Computed values

* WCoB (space group Pnma): DFT (r2SCAN) heat of formation -0.37 eV/atom
* Zr4SiC3 (space group P63/mmc): DFT (r2SCAN) cell volume per atom 14.7 Å³/atom
* orthorhombic MgGeN2 (space group Pna21), (110) surface: DFT (PBEsol) surface energy γ 1.82 J/m²
* Er3GaS6 (space group Cmc21): hybrid DFT (HSE06) (remark: 4f levels left out) calculated minimum direct band gap 3.10 eV, calculated electronic band gap E_g with SOC included 3.07 eV [expt.: band gap = 3.08 eV (powder, optical absorption edge)]